formula  space group  system  method  remark  result  observed
LiNaC2  Imm2  (010) biaxial strain, ε = +2%  PBE+D4  doubtful  lowest optical phonon at the zone centre (negative if imaginary) 186.0 cm⁻¹  -
AlZr2Hf  Fm-3m  -  PET-OMat-S (machine-learned potential)  -  lowest optical phonon at the zone centre (negative if imaginary) 111.2 cm⁻¹  -
Sn3Ge3As8  R3  -2% axial strain in the [0001] direction  PBE  -  lowest optical phonon at the zone centre (negative if imaginary) 33.36 cm⁻¹  -
Rb2Mg2SbBi  P4mm  -  PET-OMat-S (machine-learned potential)  -  lowest optical phonon at the zone centre (negative if imaginary) 55.18 cm⁻¹  -
beta-quartz GeO2  P6222  -  r2SCAN  -  lowest optical phonon at the zone centre (negative if imaginary) -112.5 cm⁻¹; mean electronic relative permittivity 2.602  GeO2 (P42/mnm): electronic permittivity 4.1 (in the basal plane)
L12 Pt3Ti  Pm-3m  (001) biaxial strain, ε = -1.2%  PBEsol  -  lowest optical phonon at the zone centre (negative if imaginary) 98.96 cm⁻¹  -
Th2Sn  I4/mcm  -  r2SCAN  -  lowest optical phonon at the zone centre (negative if imaginary) 70.18 cm⁻¹  -
TiCaSc2O6  R3  -  SevenNet-l3i5 (machine-learned potential)  -  lowest optical phonon at the zone centre (negative if imaginary) 153.2 cm⁻¹  -